Q: What does r2SCAN give for Na₂Pb₂(SO₄)₃ in I2₁3?
A: The volume is 14 Å³/atom.

Q: What does r2SCAN+rVV10 give for YIF₂ in P3̄m1?
A: The density is 5.05 g/cm³, the energy above competing phases is 128 meV/atom and the cohesive energy is 5.33 eV/atom.

Q: What does HSE06 give for ordered In₀.₂Al₀.₈N in P2₁?
A: The calculated band gap is 4.2 eV.
Experimentally, In0.2Al0.8N (alloy, P63mc) has a band gap of 4.24 eV (film, along c, 300 K, spectroscopic ellipsometry).

Q: What does RPBE give for the CaZr₃C₂N₂ (011̄8) surface in R3̄m?
A: The adsorption energy of N by RPBE is -0.45 eV.

Q: What does r2SCAN give for a neutral nitrogen-site vacancy (V(N)) in SrBe₂N₂ in P4/mbm?
A: The change of the net moment by a vacancy is 0.00 μB.

Q: What does r2SCAN+U give for LiGdMg₂Mo₆O₁₆ in P3m1 (remark: the magnetic order is undecided)?
A: The net magnetic moment is 0.3 μB/atom.

Task: estimate the r2SCAN result for the (121) surface of Al2VO4 in Imma.
Answer: surface energy 1.2 J/m2

Q: What does r2SCAN+rVV10 give for HfSbTe₄ in P2/m?
A: The volume is 32 Å³/atom.

Q: What does r2SCAN+rVV10 give for Li2MgB4C4 in P2/c?
A: The density is 2.33 g/cm³, the energy above competing phases is 9 meV/atom and the cohesive energy is 5.89 eV/atom.

Q: What does r2SCAN give for the SrTa₂O₆ (1 2 0) surface in P4/m (remark: may be polar)?
A: The surface energy is 1.4 J/m2.

Q: What does LDA give for the Pt₄CuAl (0 0 1) surface in Cm?
A: The surface energy is 1.6 J/m2.

Task: estimate the RPBE result for the La₆RhBi₃Se₂ (1 0 1̄) surface in C2/m.
Answer: adsorption energy of N by RPBE -1.08 eV

Q: What does r2SCAN give for the (110) surface of Na4Cu2Te2S in Cmcm?
A: The ionization energy is 4.0 eV.

Q: What does HSE06 give for BeZnGeSiAs₄ in I4̄?
A: The calculated band gap is 1.4 eV.

Q: What does r2SCAN give for Ni₂Pt₂H in R3̄m?
A: The largest atomic moment is 0.72 μB, the magnetisation is 0.00 T, the size of the spin polarisation at Fermi level is 0.00 % and the lead of parallel spins over the best other order is -14 meV per magnetic atom.

Q: What does r2SCAN give for La₂Pt₆Si in P3̄m1?
A: The net magnetic moment is 0.0 μB/atom.